Calculated properties

Compound  Symmetry  Functional  Volume [Å³/atom]  experimental value
Tl₄Ga₄SSe₇  Pm  rev-vdW-DF2  27.5  -
LiAsSe₂  P4/mmm  PET-OMAD-S (machine-learned potential)  19.2  LiAsSe2 (Cc): volume 21.74 Å³/atom (100 K, diffraction)